Simulation summary

Calculations on Mn3N2 (I4/mmm, no. 139) with DFT-HSE06 yield a calculated energy band gap of 0.00 eV.
Calculations on Ni6TaAs (P4/mmm, no. 123) with DFT-r2SCAN yield a calculated energy band gap of 0.00 eV.
With TASK, we obtain for PdSeBr (C2/m, no. 12) a calculated energy band gap of 1.01 eV.
Calculations on Al2CaS4 (I422, no. 97) (-1.6% [100] uniaxial strain) with HSEsol yield a calculated energy band gap of 4.40 eV. Experimentally, unstrained Al2CaS4 (Fddd) has a band gap of 4.63 eV (single crystal, 300 K, optical energy gap).
Calculations on SnSc6GeN (F-43m, no. 216) with DFT-HSE06 yield a calculated energy band gap of 0.00 eV.
Calculations on InAgS (Ima2, no. 46) (with the lattice vectors of AgAuS) with PBEsol+D3(BJ) yield a calculated energy band gap of 0.00 eV.
With DFT-HSE06, we obtain for KCdInCl6 (P312) (on the lattice of RbCdInCl6) a calculated energy band gap of 5.02 eV.
Calculations on Ni2MoGe2Si4 (C222) with DFT-PBEsol yield a calculated energy band gap of 0.00 eV.